First-principles data

| Compound | Space group | Case | Method | Result | experiment |
|---|---|---|---|---|---|
| w-boron nitride | - | - | GGA-PBEsol | lattice constant a 2.542 Å; lattice constant c 4.205 Å; density 3.501 g/cm³; mean distance to the nearest neighbour 1.560 Å; mean distance from N to its 4 nearest neighbours 1.564 Å | a = 2.55, c = 4.215 Å (wurtzite (B4), X-ray powder diffraction), density 3.48 g/cm³ (wurtzite, 300 K) |
| tetragonal sodium zinc antimonide (NaZnSb) | P4/nmm | at 3 gigapascals | GGA-PBEsol | lattice constant a 4.301 Å; lattice constant c 7.164 Å; density 5.267 g/cm³; mean distance to the nearest neighbour 2.831 Å; shortest distance from Sb to its first shell of neighbours 2.711 Å; longest distance from Sb to its first shell of neighbours 2.711 Å | NaZnSb (P4/nmm) at ambient pressure: a = 4.442 Å |
| orthorhombic Nb2TiC3 | Immm | - | GGA-PBEsol | lattice constant a 3.114 Å; lattice constant b 4.400 Å; lattice constant c 9.334 Å; density 7.004 g/cm³; mean distance to the nearest neighbour 2.184 Å | - |
| Ca3GeN | Pm-3m | - | GGA-PBEsol | lattice constant a 4.755 Å; density 3.195 g/cm³; mean distance to the nearest neighbour 2.575 Å | a = 4.757 Å (cubic antiperovskite) |
| half-Heusler titanium nickel stannide | F-43m | at 7.5 gigapascals | r²SCAN | lattice constant a 5.812 Å; density 7.622 g/cm³; mean distance to the nearest neighbour 2.517 Å; shortest distance from Ti to its first shell of neighbours 2.517 Å; longest distance from Ti to its first shell of neighbours 2.517 Å; change in volume -4.806 % | TiNiSn (AgAsMg type, F-43m) at ambient pressure: density 7.14 g/cm³ (powder, X-ray density); TiNiSn (F-43m) at ambient pressure: a = 5.937 Å (diffraction) |
| Cu2O | Pn-3m | at 5 GPa | GGA-PBEsol | lattice constant a 4.182 Å; density 6.495 g/cm³; mean distance to the nearest neighbour 1.811 Å; shortest distance from O to its first shell of neighbours 1.811 Å; longest distance from O to its first shell of neighbours 1.811 Å; change in volume -3.462 % | Cu2O (cubic, Pn-3m) at ambient pressure: a = 4.26 Å, density 6 g/cm³ (298 K) |
| L1₁-ordered PtCu | - | - | GGA-PBEsol | lattice constant a 2.698 Å; lattice constant c 12.75 Å; density 16.02 g/cm³; mean distance to the nearest neighbour 2.635 Å | a = 2.7, c = 12.9 Å (L1_1 (rhombohedral, ordered)); PtCu (hongshiite, R-3m): density 15.63 g/cm³ |
| titanium mononitride (TiN) | - | - | GGA-PBEsol | lattice constant a 4.207 Å; density 5.521 g/cm³; mean distance to the nearest neighbour 2.103 Å; mean distance from Ti to its 6 nearest neighbours 2.103 Å | a = 4.25 Å (rock-salt, annealed at 1700 C), density 5.29 g/cm³ |